Computed values

Calculations on Sr2Lu2O5 (P21/m) with r2SCAN yield an E_f of -3.44 eV per atom.
Calculations on KZnInAs2 (I-4m2) with HSEsol yield a net spin moment of 0.00 Bohr magnetons per atom.
Calculations on Rb4TeBr2 (I4/mmm) with r2SCAN yield a net spin moment of 0.00 Bohr magnetons per atom.
Calculations on RbRaBr3 (Pnma) with HSE06 yield a calculated lowest direct bandgap of 5.03 eV.
With r²SCAN+rVV10, we obtain for PdS2Br6 (C2) a mean atomic volume of 31.5 Å3/atom.
With r2SCAN, we obtain for Na5Ti3O8 (F222) (remark: the magnetic order is undecided) a maximum on-site magnetic moment of 0.33 Bohr magnetons, a spontaneous magnetization of 0.07 T and an energy gain of the FM state over the most stable alternative spin configuration of 0.0 meV per magnetic atom.
Calculations on alpha-LaB3O6 with r²SCAN+rVV10 yield a mean atomic volume of 10.4 Å3/atom. Measurements on it find a volume of 10.60 Å³/atom (diffraction).
Calculations on KCaBiI6 (P312) with vdW-DF-cx yield a D_calc of 4.29 g/cm^3 and a ΔE vs. competing phases of 28 meV atom⁻¹.